Task: estimate the r2SCAN result for HfCuSi2 (P4/nmm).
Answer: plasma energy (a) 4.9 eV and plasma energy (c) 3.7 eV

Task: estimate the r2SCAN result for MoRhP (Pnma, orthorhombic).
Answer: plasma energy 2.4 eV, root mean square Fermi speed 0.30 ×10⁶ m/s, states of both spins at Fermi level 0.33 per eV per atom, electron phonon coupling lambda 0.30, transport electron phonon coupling 0.30 and phonon energy below which half of the transport coupling lies 21 meV

Q: What does PBEsol + SOC give for L12 YPt₃ (Pm-3m, cubic)?
A: The plasma energy is 4.5 eV, the root mean square Fermi speed is 0.40 ×10⁶ m/s, the coupling weighted logarithmic mean phonon energy is 12 meV, the coupling weighted root mean square phonon energy is 14 meV, the lambda times mean square phonon energy is 51 meV² and the phonon energy below which half of lambda lies is 13 meV.

Task: estimate the r2SCAN result for B2 HfRu.
Answer: plasma energy 4.2 eV, root mean square Fermi speed 0.82 ×10⁶ m/s, coupling weighted logarithmic mean phonon energy 19 meV, coupling weighted root mean square phonon energy 21 meV, lambda times mean square phonon energy 47 meV² and phonon energy below which half of lambda lies 22 meV

Q: What does r2SCAN give for Nd2Zn17 (R-3m)?
A: The plasma energy is 4.3 eV, the root mean square Fermi speed is 0.75 ×10⁶ m/s, the states of both spins at Fermi level is 0.20 per eV per atom, the electron phonon coupling lambda is 0.27, the transport electron phonon coupling is 0.27 and the phonon energy below which half of the transport coupling lies is 14 meV.

Q: What does PBEsol give for Mn₂RuSn (I-4m2, tetragonal)?
A: The plasma energy (carriers by spin, one) is 2.9 eV, the states at Fermi level (carriers by spin, one) is 0.54 per eV per atom, the electron phonon coupling lambda (carriers by spin, one) is 0.62, the transport electron phonon coupling (carriers by spin, one) is 0.63, the plasma energy (carriers by spin, other) is 1.4 eV and the states at Fermi level (carriers by spin, other) is 0.10 per eV per atom.

Q: What does r2SCAN give for La₄As₃ (I-43d, cubic)?
A: The plasma energy is 2.2 eV, the root mean square Fermi speed is 0.22 ×10⁶ m/s, the coupling weighted logarithmic mean phonon energy is 10 meV, the coupling weighted root mean square phonon energy is 12 meV, the lambda times mean square phonon energy is 120 meV² and the phonon energy below which half of lambda lies is 9.8 meV.

Q: What does r2SCAN give for CaCu5-type SrPt₅?
A: The plasma energy is 4.8 eV, the root mean square Fermi speed is 0.57 ×10⁶ m/s, the states of both spins at Fermi level is 0.51 per eV per atom, the electron phonon coupling lambda is 0.33, the transport electron phonon coupling is 0.36 and the phonon energy below which half of the transport coupling lies is 9.9 meV.

Q: What does r2SCAN give for beta-ZrSi (Cmcm, orthorhombic)?
A: The plasma energy is 3.7 eV, the root mean square Fermi speed is 0.61 ×10⁶ m/s, the coupling weighted logarithmic mean phonon energy is 25 meV, the coupling weighted root mean square phonon energy is 30 meV, the lambda times mean square phonon energy is 150 meV² and the phonon energy below which half of lambda lies is 23 meV.

Task: estimate the r2SCAN result for Ti₈CuAg₃ (P4/mmm, tetragonal).
Answer: plasma energy 3.0 eV, root mean square Fermi speed 0.33 ×10⁶ m/s, coupling weighted logarithmic mean phonon energy 16 meV, coupling weighted root mean square phonon energy 21 meV, lambda times mean square phonon energy 150 meV² and phonon energy below which half of lambda lies 17 meV

Task: estimate the r2SCAN result for MoRu₇ (P-6m2, hexagonal).
Answer: plasma energy (a) 5.9 eV and plasma energy (c) 6.7 eV

Task: estimate the r2SCAN result for RhB (P6₃/mmc, hexagonal).
Answer: plasma energy (a) 4.6 eV and plasma energy (c) 5.3 eV

Q: What does r2SCAN give for CaPtIn2 (Cmcm)?
A: The plasma energy is 4.9 eV, the root mean square Fermi speed is 0.73 ×10⁶ m/s, the coupling weighted logarithmic mean phonon energy is 11 meV, the coupling weighted root mean square phonon energy is 13 meV, the lambda times mean square phonon energy is 54 meV² and the phonon energy below which half of lambda lies is 12 meV.

Q: What does PBEsol + SOC give for NiGaSn (F-43m)?
A: The plasma energy is 7.1 eV, the root mean square Fermi speed is 1.00 ×10⁶ m/s, the states of both spins at Fermi level is 0.33 per eV per atom, the electron phonon coupling lambda is 0.34, the transport electron phonon coupling is 0.33 and the phonon energy below which half of the transport coupling lies is 16 meV.

Q: What does r2SCAN give for Pd₄Se (P-42₁c, tetragonal)?
A: The plasma energy is 2.6 eV, the root mean square Fermi speed is 0.31 ×10⁶ m/s, the states of both spins at Fermi level is 0.44 per eV per atom, the electron phonon coupling lambda is 0.30, the transport electron phonon coupling is 0.31 and the phonon energy below which half of the transport coupling lies is 12 meV.

Task: estimate the r2SCAN result for B1 TaC.
Answer: plasma energy 8.4 eV, root mean square Fermi speed 1.01 ×10⁶ m/s, coupling weighted logarithmic mean phonon energy 20 meV, coupling weighted root mean square phonon energy 36 meV, lambda times mean square phonon energy 1200 meV² and phonon energy below which half of lambda lies 15 meV
In the lab, it shows a plasma energy of 7.9 eV (fit to optical phase data).

Task: estimate the r2SCAN result for orthorhombic CuS.
Answer: plasma energy (a) 4.1 eV, plasma energy (b) 4.1 eV and plasma energy (c) 1.4 eV
Experiment gives CuS (P63/mmc) a plasma energy of 4.5 eV (nanostructure, Drude fit) and a plasma energy of 4.02 eV (nanostructure, Drude fit).

Task: estimate the r2SCAN result for YB₂C₂ (P4/mbm, tetragonal).
Answer: plasma energy 5.2 eV, root mean square Fermi speed 0.77 ×10⁶ m/s, coupling weighted logarithmic mean phonon energy 39 meV, coupling weighted root mean square phonon energy 54 meV, lambda times mean square phonon energy 1500 meV² and phonon energy below which half of lambda lies 35 meV

Task: estimate the r2SCAN result for Pd₆Sn₂As (P-62m, hexagonal).
Answer: plasma energy (a) 4.3 eV and plasma energy (c) 4.3 eV

Task: estimate the r2SCAN result for TiGe (Pnma).
Answer: plasma energy (a) 1.9 eV, plasma energy (b) 1.9 eV and plasma energy (c) 2.0 eV

Q: What does r2SCAN give for LaAg2Si2 (I4/mmm)?
A: The plasma energy (a) is 4.4 eV and the plasma energy (c) is 4.2 eV.

Q: What does r2SCAN give for LaPdGa₆ (P4/mmm, tetragonal)?
A: The plasma energy (a) is 5.2 eV and the plasma energy (c) is 3.5 eV.

Task: estimate the PBEsol + SOC result for Pd₅HgAs (P4/mmm, tetragonal).
Answer: plasma energy (a) 4.9 eV and plasma energy (c) 5.2 eV

Task: estimate the r2SCAN result for VWMo6 (P4/mmm).
Answer: plasma energy 7.0 eV, root mean square Fermi speed 0.76 ×10⁶ m/s, states of both spins at Fermi level 0.49 per eV per atom, electron phonon coupling lambda 0.31, transport electron phonon coupling 0.31 and phonon energy below which half of the transport coupling lies 26 meV

Task: estimate the PBEsol + SOC result for A15 Mo3Pt (Pm-3n).
Answer: plasma energy 4.6 eV, root mean square Fermi speed 0.35 ×10⁶ m/s, states of both spins at Fermi level 1.01 per eV per atom, electron phonon coupling lambda 1.04, transport electron phonon coupling 1.25 and phonon energy below which half of the transport coupling lies 12 meV

Q: What does r2SCAN give for La₇Pd₃ (P6₃mc, hexagonal)?
A: The plasma energy (a) is 1.6 eV and the plasma energy (c) is 2.2 eV.

Q: What does r2SCAN give for DyNi₂B₂C (I4/mmm, tetragonal)?
A: The plasma energy (a) is 5.0 eV and the plasma energy (c) is 4.4 eV.

Task: estimate the r2SCAN result for Zr₃GaN (Cmcm, orthorhombic).
Answer: plasma energy 3.8 eV, root mean square Fermi speed 0.43 ×10⁶ m/s, states of both spins at Fermi level 0.52 per eV per atom, electron phonon coupling lambda 0.40, transport electron phonon coupling 0.45 and phonon energy below which half of the transport coupling lies 20 meV

Task: estimate the r2SCAN result for δ-AuSn.
Answer: plasma energy 7.4 eV, root mean square Fermi speed 1.23 ×10⁶ m/s, states of both spins at Fermi level 0.32 per eV per atom, electron phonon coupling lambda 0.55, transport electron phonon coupling 0.57 and phonon energy below which half of the transport coupling lies 5.6 meV

Q: What does PBEsol give for Co₄Ni (I4/m, tetragonal)?
A: The plasma energy (carriers by spin, majority) is 5.2 eV, the states at Fermi level (carriers by spin, majority) is 0.15 per eV per atom, the electron phonon coupling lambda (carriers by spin, majority) is 0.063, the transport electron phonon coupling (carriers by spin, majority) is 0.06, the plasma energy (carriers by spin, minority) is 3.2 eV and the states at Fermi level (carriers by spin, minority) is 0.95 per eV per atom.

Task: estimate the r2SCAN result for A15 V₃Rh.
Answer: plasma energy 3.8 eV, root mean square Fermi speed 0.39 ×10⁶ m/s, coupling weighted logarithmic mean phonon energy 25 meV, coupling weighted root mean square phonon energy 27 meV, lambda times mean square phonon energy 200 meV² and phonon energy below which half of lambda lies 26 meV

Q: What does r2SCAN give for SrAu₂Al₂ (P4/nmm, tetragonal)?
A: The plasma energy is 5.0 eV, the root mean square Fermi speed is 0.69 ×10⁶ m/s, the states of both spins at Fermi level is 0.43 per eV per atom, the electron phonon coupling lambda is 0.51, the transport electron phonon coupling is 0.53 and the phonon energy below which half of the transport coupling lies is 8.1 meV.